DFT results

DFT-PBEsol run on NiPt (space group R3̄m, no. 166), +0.75% biaxial strain in the (10-10) plane finished: calculated band-gap energy = 0.00 eV; vs expt.: unstrained Pt0.5Ni0.5 (alloy, disordered fcc, Fm-3m): band gap 0 eV (a metal, no gap)
DFT-PBEsol run on vacancy-ordered double perovskite cesium hexabromoplatinate (space group Fm3̄m, no. 225) finished: K0 = 11 GPa
DFT (r2SCAN) run on ordered LiBeP₀.₅As₀.₅ (space group P4mm, no. 99) finished: hole effective mass (harmonic mean over directions) = 0.332 mₑ
DFT-PBEsol run on ordered In₀.₇₅Ga₀.₂₅P₀.₇₅As₀.₂₅ (space group Cm, no. 8), +1.2% biaxial strain in the (001) plane finished: lowest ω_opt(Γ) (< 0 if imaginary) = 49.24 cm^-1
r2SCAN+D3(BJ)+SOC run on Sc₃ZnAl₂ (space group P4/mmm, no. 123) finished: V/N = 18.6 Å3/atom
hybrid DFT (HSE06) run on Fr₂AsOCl₄F (space group I4mm, no. 107) finished: calculated Eg (direct) = 3.568 eV
DFT-PBEsol run on HgGa4As4S (space group R3m) finished: calculated Eg (direct) = 0.221 eV
r2SCAN+D3(BJ)-ATM run on SbInO₃ (space group Pna2₁, no. 33) finished: mean electronic dielectric constant ε∞ = 5.193, long-wavelength index of refraction (isotropic average) = 2.279
DFT-PBEsol run on CsN3 (space group R-3m) finished: static dielectric constant κ = 5.1
hybrid DFT (HSE06) run on MnAlGe (space group I4mm) finished: calculated band-gap energy = 1.83 eV; vs expt.: MnAlGe (P4/nmm): band gap 0 eV (metallic, no gap)
MACE-MPA-0 (machine-learned potential) run on Mo₃Cu (space group Immm, no. 71) finished: ΔEf = 0.24 eV/atom
SevenNet-l3i5+D3(BJ) (machine-learned potential) run on SiGe3S4Se4 (space group Imm2) (remark: doubtful: it relaxed to a cell whose proportions differ from the given one's by over 8%) finished: ΔEf = -0.37 eV/atom
DFT (r2SCAN) run on LiIBr₂ (space group P6₃/mmc, no. 194) (remark: without LO-TO splitting) finished: highest Γ-point phonon frequency = 257 cm^-1
DD-RSH-CAM run on ilmenite-type calcium stannate, +2% biaxial strain in the (0001) plane, other dimensions held finished: calculated Eg (direct) = 6.191 eV
hybrid DFT (HSE06) run on AuHg₂AlS₄ (space group I4̄2m, no. 121), on the lattice of AgHg2AlS4 finished: nearest-neighbor distance averaged over all atoms = 2.384 Å, ⟨dNN⟩ (Au site, 4-fold coordination) = 2.560 Å
optB86b-vdW run on VFeSb (space group P6₃/mmc, no. 194), +3% uniaxial strain along [1-100], other dimensions held (remark: doubtful) finished: magnetic moment = 0.16 Bohr magnetons per atom
DFT (r2SCAN) run on SnCuGe (space group F4̄3m, no. 216) finished: polarization-averaged intraband plasma energy = 8.855 eV, orientationally averaged ρλ figure of merit = 7.964 10⁻¹⁶ Ω m²
DFT-PBEsol run on Ce₃CoSn (space group Pm3̄m, no. 221) finished: elastic tensor component C44 = 29.54 GPa, largest local magnetic moment (spin contribution) = 0.469 μ_B, ν (Hill average) = 0.367, longitudinal sound velocity vl (polycrystalline) = 3.428 km/s, S-wave velocity of the polycrystalline material = 1.573 km/s, Debye temperature from elastic constants = 178.8 K
MS-PBEl run on TiAuAl (space group P6̄2m, no. 189), on the lattice of TiIrAl finished: mean density of states in a window of roughly ±0.2 eV centred on EF = 0.825 states/eV per atom
PET-OMat-S+D3(BJ) (machine-learned potential) run on AgSnP (space group R3m, no. 160) finished: ΔEf = 0.12 eV/atom
DFT-PBEsol run on half-Heusler HfRhBi finished: V/N = 21.3 Å3/atom
HSE06+D3(BJ) run on ordered AuBr₀.₅I₀.₅ (space group P4̄2₁m, no. 113), +1% uniaxial strain along [110] (remark: doubtful: it relaxed to a cell whose proportions differ from the given one's by over 8%) finished: V/N = 29.0 Å3/atom
HISS run on Ba3Sc2Cu2O5S2 (space group I4/mmm) finished: lowest ω_opt(Γ) (< 0 if imaginary) = 61.89 cm^-1
DFT (LDA) run on C16 Zr₂Ni finished: mean density of states in a window of roughly ±0.2 eV centred on EF = 0.985 states/eV per atom
DFT-PBEsol run on Ti₂In (space group Cmcm, no. 63), -0.75% biaxial strain in the (001) plane finished: V/N = 17.7 Å3/atom
DFT (r2SCAN) run on Ga₂BiAsO₈ (space group Cmmm, no. 65), on the lattice of Ga2BiSbO8 (remark: doubtful: differences from other cells or methods may come from unequal k-meshes, smearings or other settings; without LO-TO splitting) finished: highest Γ-point phonon frequency = 698 cm^-1
DFT (LDA) run on A-type yttrium oxide (space group P3̄m1, no. 164), +1.6% biaxial strain in the (0001) plane finished: calculated Eg (direct) = 4.362 eV; vs expt.: unstrained Y2O3 (Ia-3): band gap 5.6 eV (approximate)
DFT-PBEsol run on scheelite-type SrZnF₄ finished: V/N = 14.3 Å3/atom; vs expt.: volume 14.42 Å³/atom (diffraction)
rVV10 run on MgHfPd2 (space group P4/mmm) finished: mean density of states in a window of roughly ±0.2 eV centred on EF = 0.615 states/eV per atom, ⟨vF⟩ = 5.465 10⁵ m/s
DFT (r2SCAN) run on CrCo₂ (space group P6₃/mmc, no. 194) finished: ΔEf = 0.39 eV/atom
DFT (LDA) run on BaSnN₂ (space group I4̄2d, no. 122) (remark: doubtful: it includes the strain energy of another functional's geometry) finished: ΔEf = -0.78 eV/atom
DFT-PBEsol run on Zr₃Bi₂ (space group R3̄m, no. 166), on the lattice of Ti3Bi2 finished: mean density of states in a window of roughly ±0.2 eV centred on EF = 0.490 states/eV per atom